DFT results

We ran HSE06 hybrid DFT on the neutral Pd_{Zn} defect in WPd6Zn intermetallic (P4/mmm) (32-atom host supercell) and found that its near-Fermi-level density of states (DOS, window half-width ≈ 0.4 eV) is 0.291 states/eV per atom.
We ran N12 on BSF (P2_1/m) and found that its calculated largest energy gap near the Fermi level is 3.216 eV and its calculated highest occupied to lowest unoccupied eigenvalue gap is 3.216 eV.
We ran DFT (PBEsol) on the (10-10) facet of MgRh3In2 intermetallic (P-3m1) (slab thickness = 15.5 Å) and found that its surface energy γ is 2.01 J/m^2.
In the lab, undoped MgCu2SiS4 (Pmn21) shows a band gap of 3.2 eV (powder, UV/Vis/NIR diffuse reflectance). When the Hf_{Cu} defect in MgCu2SiS4 (Pmn2_1) (1 in every 8 substituted) is calculated with DFT (PBEsol) (remark: doubtful), the calculated largest energy gap near the Fermi level is 0.763 eV.
We ran DFT (PBEsol) on iridium pernitride (P2_1/c) and found that its unit-cell parameter a is 4.821 Å, its lattice parameter b is 4.874 Å and its c-axis length is 4.860 Å.
When the (100) facet of Cu2InSn intermetallic (Pmmn) (slab thickness = 8.1 Å) is calculated with r2SCAN meta-GGA (remark: doubtful), the near-Fermi-level density of states (DOS, window half-width ≈ 0.2 eV) is 0.436 states/eV per atom.
We ran HSE06 hybrid DFT on VCu7Ru (Imm2) and found that its calculated energy gap is 0.00 eV.
When the neutral V_{N} defect (site 1 of 3) in Ga2Al4N3P3 (P3m1) (48-atom supercell, referenced to the pure elements) is calculated with r2SCAN+D3(BJ), the formation enthalpy is 4.43 eV.
When the (110) surface of Sc4AsSe4 (I4/m) (6.0 Å film) is calculated with r2SCAN+rVV10 (remark: doubtful: it includes the strain energy of another functional's geometry), the surface energy γ is 1.14 J/m^2.
When the (001) surface of ThCl4 (I41/a) (12.8 Å film) is calculated with PET-OMat-S (machine-learned potential), the surface energy γ is 0.14 J/m^2.
We ran MS2 on the (110) facet of CaMgGa2 intermetallic (Fm-3m) (slab thickness = 4.9 Å) (remark: doubtful) and found that its vacuum work function is 3.07 eV.
We ran r2SCAN meta-GGA on the (110) surface of Y3AlN (Cmcm) (10.2 Å film) and found that its vacuum work function is 2.76 eV.
We ran HSE06 hybrid DFT on the Pd_{Rh} defect in Zr2NbRh intermetallic (P4/mmm) (1 in every 8 substituted) and found that its near-Fermi-level density of states (DOS, window half-width ≈ 0.4 eV) is 0.754 states/eV per atom.
When a (001) film of HfVO4 (about 10 Å thick ({110} on the underlying tetragonal axes), with Se for the outermost O) is calculated with HSE06 hybrid DFT, the calculated energy gap is 0.00 eV.
We ran r2SCAN meta-GGA on the (100) facet of Sc2ZrIn intermetallic (I4/mmm) (slab thickness = 8.8 Å) and found that its calculated energy gap is 0.00 eV.
We ran optB88-vdW on the neutral V_{Ta} defect (site 2 of 2) in Ta2W2SSe7 (P3m1) (48-atom host supercell) and found that its near-Fermi-level density of states (DOS, window half-width ≈ 0.4 eV) is 0.324 states/eV per atom.